Task: estimate the vdW-DF-cx result for yttrium zirconium germanide (YZrGe) (P4/nmm, tetragonal).
Answer: density of states within about 0.2 eV of the Fermi energy 0.884 states/eV per atom

Q: What does r2SCAN+D3(BJ)+SOC give for rubidium cesium yttrium selenide (RbCsY2Se4) (P-6m2, hexagonal)?
A: The formation enthalpy is -2.06 eV atom⁻¹.

Task: estimate the PET-MAD-S 1.6 (machine-learned potential) result for Mg6Pd2Al intermetallic (P-3m1, trigonal).
Answer: bulk modulus B 63 GPa

Q: What does PET-OMat-S (machine-learned potential) give for Ga2In2NSb3 (Pmm2, orthorhombic)?
A: The Γ-point frequency of the computational cell's topmost phonon branch is 455.7 cm⁻¹.

Task: estimate the DFT-HSE06 result for calcium hafnium antimonide (CaHfSb) (P4/nmm, tetragonal).
Answer: density of states within about 0.2 eV of the Fermi energy 0.251 states/eV per atom

Task: estimate the GW (G0W0@HSE06) result for CdAlAsSe (R3m).
Answer: calculated minimum direct energy gap 2.354 eV

Task: estimate the DFT-HSE06 result for As3Ga3InSb (Pm, monoclinic).
Answer: hole conductivity effective mass (directional harmonic mean) 0.088 m_0 and energy relative to the composition-weighted average of InGa3As4 and InGa3Sb4 in their Pmm2 forms 20.87 meV per atom

Q: What does DFT-PBEsol give for Ga2NSb (Pmc21)?
A: The minimum optical phonon frequency ω_min at the Γ point (imaginary modes negative) is 36.92 cm⁻¹.

Q: What does PET-OMAD-S (machine-learned potential) give for hafnium titanium gallium carbide (HfTiGaC) (P-3m1, trigonal)?
A: The C44 is 97.42 GPa, the Poisson's ratio (Voigt–Reuss–Hill average) is 0.215, the polycrystalline longitudinal sound velocity is 5.457 km/s, the polycrystalline shear wave velocity is 3.288 km/s and the Debye temperature (elastic) is 442.2 K.

Q: What does PET-OMAD-S (machine-learned potential) give for Ga3AlBSb5 (Imm2)?
A: The formation enthalpy is 0.06 eV atom⁻¹.

Q: What does DFT-r2SCAN give for Cu2AlGaO4 (P-6m2) (2 + 2 superlattice)?
A: The electron effective mass m* is 0.68 m_0.

Task: estimate the DFT-PBEsol result for sodium magnesium tin bromide (Na2MgSnBr6) (R3, rhombohedral).
Answer: cell volume per atom 29.3 Å³/atom

Task: estimate the DFT-PBEsol result for CrB-type molybdenum monoboride (ε_biax = +1% in the (010) plane, all other strains zero) (remark: without LO-TO splitting).
Answer: highest optical phonon frequency at Γ 669 cm⁻¹

Task: estimate the DFT (LDA) result for Cd2Hg2SSe3 (P3m1, trigonal).
Answer: isotropic shear modulus μ (Hill approximation) 15.36 GPa, polycrystalline Young's modulus (Hill) 42.43 GPa, C11 80.58 GPa, C12 51.86 GPa, C13 44.40 GPa and C33 93.14 GPa

Q: What does DFT-HSE06 give for As2K3Na6P (Immm, orthorhombic) ((010) biaxial strain, ε = +1.5%)?
A: The cell volume per atom is 24.9 Å³/atom.

Q: What does DFT-PBEsol give for sodium scandium niobium oxide (NaSc2NbO6) (R3, rhombohedral)?
A: The hole conductivity effective mass (directional harmonic mean) is 2.361 m_0, the isotropic shear modulus μ (Hill approximation) is 62.28 GPa, the polycrystalline Young's modulus (Hill) is 161.6 GPa, the C11 is 245.4 GPa, the C12 is 119.7 GPa and the C13 is 71.06 GPa.

Task: estimate the DFT-PBEsol result for In4P3Sb (Pmm2, orthorhombic).
Answer: cell volume per atom 27.5 Å³/atom

Task: estimate the DFT-PBEsol result for Hf2Cu3Ga intermetallic (R-3m, rhombohedral).
Answer: cell volume per atom 14.8 Å³/atom

Task: estimate the DFT-r2SCAN result for Au2InSn7 intermetallic (P1, triclinic).
Answer: mass per unit volume 8.784 g/cm³, mean nearest-neighbour distance 2.879 angstrom, unit-cell edge length a 6.532 angstrom, unit-cell parameter b 6.575 angstrom, lattice parameter c 6.729 angstrom and average distance between Sn and its 4 nearest neighbours 2.971 angstrom

Q: What does LAK give for beryllium cadmium selenide (BeCdSe2) (P-4m2, tetragonal)?
A: The cell volume per atom is 23.4 Å³/atom.

Q: What does AK13 give for Ge2Pb2S3Se (R-3m, rhombohedral) (remark: doubtful)?
A: The electron effective mass m* is 0.26 m_0.

Q: What does DFT-r2SCAN give for rhombohedral barium titanium oxide ((0001) biaxial strain, ε = +1.6%)?
A: The cell volume per atom is 13.4 Å³/atom.
Measurements on unstrained BaTiO3 (R3m) find a volume of 12.84 Å³/atom (diffraction).

Task: estimate the DFT-HSE06 result for sodium gold lead selenide (NaAuPbSe2) (P2/c, monoclinic).
Answer: calculated minimum direct energy gap 2.331 eV

Q: What does DFT-PBEsol give for F6H3K2Na (C2/m, monoclinic)?
A: The isotropic shear modulus μ (Hill approximation) is 6.81 GPa, the polycrystalline Young's modulus (Hill) is 18.75 GPa, the Γ-point frequency of the computational cell's topmost phonon branch is 1627 cm⁻¹, the energy relative to the composition-weighted average of KHF2 and NaHF2 in their R-3m forms is 5.085 meV per atom, the Poisson's ratio (Voigt–Reuss–Hill average) is 0.377 and the polycrystalline longitudinal sound velocity is 4.157 km/s.

Q: What does CAM-B3LYP+SOC give for potassium thorium copper sulfide (K2ThCu2S4) (C2/m, monoclinic) ((100) biaxial strain, ε = +1.5%)?
A: The calculated minimum direct energy gap is 4.941 eV.
Experimentally, unstrained K2ThCu2S4 (C2/m) has an optical gap of 2.17 eV (at an unstated temperature, by optical spectroscopy).

Task: estimate the DFT-PBEsol result for InGa2AlSb4 (C2/m).
Answer: density of states within about 0.2 eV of the Fermi energy 0.524 states/eV per atom

Task: estimate the DFT-r2SCAN result for Ni2AuGa (P4/mmm) (remark: without LO-TO splitting).
Answer: highest optical phonon frequency at Γ 238 cm⁻¹

Q: What does AM05 give for CdCu2HfSe2Te2 (Fmm2, orthorhombic) (remark: doubtful: it includes the strain energy of another functional's geometry)?
A: The formation enthalpy is -0.37 eV atom⁻¹.

Task: estimate the DFT-HSE06 result for Pt2Ni2CuRu3 (Fmmm) (+2% biaxial strain in the (001) plane, other dimensions held).
Answer: density of states within about 0.2 eV of the Fermi energy 0.824 states/eV per atom, energy relative to the unstrained structure 17.85 meV per atom and ⟨σ∥⟩ (tension positive) 10.45 GPa

Task: estimate the DFT (LDA) result for lutetium tin nitride (Lu2SnN) (R-3m, rhombohedral).
Answer: cell volume per atom 18.1 Å³/atom

Task: estimate the DFT-r2SCAN result for cobalt nickel magnesium nitride (Co2NiMgN) (P4/mmm, tetragonal).
Answer: formation enthalpy -0.14 eV atom⁻¹

Task: estimate the DFT-PBEsol result for VMoSi2C4 (P3m1) (at 4 GPa) (remark: without LO-TO splitting).
Answer: highest optical phonon frequency at Γ 810 cm⁻¹